Calculated properties

formula & symmetry & system & functional & remark & calculated lowest direct band-gap energy E$_{dir}$ [eV] & measured \\
\hline
hexagonal GaTe & P63/mmc & sheet, 4 layers & optB86b-vdW & - & 0.878 & GaTe (P63/mmc): smallest direct gap = 1.45 eV (film, optical transmission) \\
trigonal ZrSSe & P3m1 & atomically thin sheet, 2-layer slab & HSE06@PBE & doubtful: differences from other cells or methods may come from unequal k-meshes, smearings or other settings & 2.243 & - \\
zinc-blende SiGe & F-43m & (110) surface plane, 13.7 Å slab, dangling bonds saturated with H & HSE06@PBE & - & 1.496 & - \\
zinc-blende tin monocarbide & - & (110) surface plane, 10.8 Å slab, dangling bonds saturated with H & DFT-PBE & - & 1.546 & - \\